Computed values

GeHfS<sub>8</sub>Zr<sub>2</sub> (C222) by MS1 → calculated band gap E<sub>g</sub> 0.95 eV
trilithium nitride (Cmcm) by HSE → median optical transition energy 6.574 eV, ΔE relative to Pm-3m -3.39 meV per atom
Sn<sub>3</sub>Te<sub>4</sub>Zn (R-3m) by PET-MAD-S 1.6 (machine-learned potential) → stiffness matrix element C44 20.42 GPa, Poisson's ratio (Voigt–Reuss–Hill average) 0.372, isotropic aggregate V<sub>P</sub> 2.963 km/s, transverse acoustic velocity v<sub>T</sub> in polycrystalline form 1.337 km/s, Debye characteristic temperature from elastic data 144.5 K
Mn2Fe3Al4 (P-3m1), at 8 GPa by PBEsol+DMFT → long-time d-shell moment in the paramagnet (maximum over sites) 1.645 μB, max. instantaneous d moment 2.381 μB, effective mass enhancement 2.902
LaAuZnBi2 (P3m1) by MS1 (remark: doubtful: the average over energy may be far from the value at the Fermi level itself, and can even change the other way) → density of states within about 0.2 eV of the Fermi energy 0.054 states/eV per atom
AgGeRh<sub>2</sub> (P4/mmm), P4/mmm ordered phase, 67% dissimilar pairs by HISS+SOC → calculated band gap E<sub>g</sub> 0.00 eV
Ru<sub>3</sub>Ta<sub>8</sub>Zn (P4/mmm), under 8 GPa pressure by HSE → volume 16.0 Å3/atom
AlY (Cmcm) by HSE (remark: doubtful: it relaxed to a cell whose proportions differ from the given one's by over 8%) → transverse acoustic velocity v<sub>T</sub> in polycrystalline form 2.456 km/s, Debye characteristic temperature from elastic data 277.7 K
P<sub>3</sub>W<sub>2</sub> (C2/m) by r²SCAN → volume 15.6 Å3/atom
silicon(IV) iodide (I-43m) by r²SCAN+D3(BJ) → median optical transition energy 7.260 eV
Bi<sub>3</sub>Sb<sub>2</sub>Se (Immm) by optB88-vdW → density of states within about 0.2 eV of the Fermi energy 0.662 states/eV per atom, G<sub>Hill</sub> 14.52 GPa, Hill-averaged Young's modulus 39.61 GPa, Poisson's ratio (Voigt–Reuss–Hill average) 0.364, isotropic aggregate V<sub>P</sub> 2.910 km/s, transverse acoustic velocity v<sub>T</sub> in polycrystalline form 1.344 km/s
CaGeLi<sub>2</sub>Se<sub>4</sub> (I-42m), fixed Li<sub>2</sub>PbGeSe<sub>4</sub> cell by AM05 → calculated band gap E<sub>g</sub> 1.15 eV
Ba<sub>2</sub>O<sub>5</sub>Sc<sub>2</sub> (P4/mmm), under 6 GPa pressure by MS2 (remark: doubtful) → directionally averaged hole effective mass (harmonic mean) 1.096 m0
TaRuCo2 (I4/mmm) by mBEEF → density of states within about 0.2 eV of the Fermi energy 0.688 states/eV per atom, average electron speed at the Fermi level 3.407 10⁵ m/s
Ti3Ag (Pm-3m) by EAM (force field) (remark: without LO-TO splitting) → top zone-centre optical mode 261 cm⁻¹
sodium monoxide (Fd-3m), +2% equibiaxial strain in (111) by r²SCAN → calculated band gap E<sub>g</sub> 1.43 eV
As<sub>2</sub>SSc<sub>3</sub> (P-3m1) by PET-MAD-S 1.6 (machine-learned potential) (remark: without LO-TO splitting) → top zone-centre optical mode 285 cm⁻¹
Pt6CoSi7 (P4/mmm) by BEEF-vdW → formation energy -0.18 eV per atom
La<sub>4</sub>O<sub>12</sub>Ti<sub>3</sub> (R-3) by DD-RSH-CAM → calculated direct band gap 5.553 eV; vs observed: band gap 3.95 eV (powder, diffuse reflectance onset)
BeCd<sub>4</sub>MgS<sub>6</sub> (Cm) by PET-MAD-S 1.6 (machine-learned potential) → bulk modulus B 65 GPa
Ca<sub>3</sub>PdPt<sub>2</sub>Sr (R-3m), R-3m ordered phase, 50% dissimilar pairs by r²SCAN → formation energy -0.80 eV per atom
Be4RuGe (F-43m) by MACE-MPA-0 (machine-learned potential) → bulk modulus B 301 GPa
Al<sub>3</sub>Hf<sub>3</sub>Ni<sub>2</sub>Rh (P-62m) by GGA-PBEsol → lowest q = 0 optical phonon frequency ν<sub>opt</sub> (minus sign if imaginary) 106.1 cm⁻¹
AgGe<sub>2</sub>Te<sub>3</sub> (C2/c) by SCAN+rVV10 → density of states within about 0.4 eV of the Fermi energy 0.438 states/eV per atom